formula	symmetry	method	volume [Å³ per atom]	experimental value
Na2IrO3	C2/m, No. 12	RPBE	12.2	-
tetragonal BaTiO3	P4mm, No. 99	r²SCAN+D3	12.8	volume 12.85 Å³/atom (diffraction)
Th2Se5	Pbcn	RPBE	25.3	volume 24.07 Å³/atom (diffraction)
Cs3Bi2Br9	P-3m1, No. 164	rVV10	38.4	volume 38.79 Å³/atom (diffraction)